First-principles data

| crystal | symmetry | case | functional | result | experiment |
|---|---|---|---|---|---|
| cubic NaBa4Sb3O12 | Im-3m, cubic | - | PBE0 | calculated bandgap energy 4.4 eV | - |
| monoclinic cadmium metasilicate | - | - | HSE06 | volume per atom 13 Å³/atom | volume = 12.62 Å³/atom (293 K, diffraction) |
| Ba3GeS5 | Pnma | on the r2SCAN+rVV10 structure | G₀W₀@HSE06 | calculated bandgap energy 4.0 eV | band gap = 3.0 eV (orthorhombic, single crystal) |
| monoclinic beryllium hexaaluminate (BeAl6O10) | P21/c, monoclinic | - | PET-OMat (a learned potential that was trained on PBE), at its own relaxed structure and not DFT's | heat of formation -3.0 eV/atom | BeAl6O10 (phase not stated): formation enthalpy = -5624 kJ/mol (298 K) |
| rock-salt vanadium nitride | - | - | PBE | spin contribution to the V magnetic moment 0.00 μ_B | - |
| YAG (YAG) | - | - | PBE+D3 | highest zone-centre mode frequency (LO/TO splitting included) 847 cm-1 | - |
| scheelite-type zirconium germanate | - | - | r²SCAN0 | C33 349 GPa; C44 89.3 GPa; C66 120 GPa | - |
| cubic mercury chromium selenide (HgCr2Se4) | Fd-3m, cubic | - | PBE+U | calculated bandgap energy 0.0 eV | band gap = 0.3 eV (20 K, ARPES) |
| zinc-blende BeS | F-43m | - | PBE+D3 | a-axis length 4.816 angstrom | a = 4.87 Å (ZnS type) |
| tetragonal iridium oxide (IrO2) | P42/mnm, tetragonal | - | AM05 | net magnetization 0.0 μB/atom | - |
| monoclinic rubidium carbonate (Rb2CO3) | P21/c, monoclinic | - | HSE06 | calculated bandgap energy 5.0 eV | - |
| tetragonal TlSe | I4/mcm | on the r2SCAN+rVV10 structure | r²SCAN0 | calculated E_g^dir 1.91 eV | smallest direct gap = 0.99 eV (in the basal plane, polarised optical measurement) |